Benchmark for Sr2MnGaO5 (Ima2)

Volume
- calculated, r2SCAN+U+rVV10: 13.21 Å³/atom
- calculated, DFT (PBE): 13.63 Å³/atom
- calculated, DFT (r2SCAN): 13.29 Å³/atom
- calculated, r2SCAN+U: 13.35 Å³/atom
- calculated, r2SCAN+rVV10: 13.15 Å³/atom
- calculated, PBE+U: 13.94 Å³/atom
- measured: 13.32 Å³/atom (diffraction)
- measured: 13.46 Å³/atom (diffraction)
- measured: 13.39 Å³/atom (diffraction)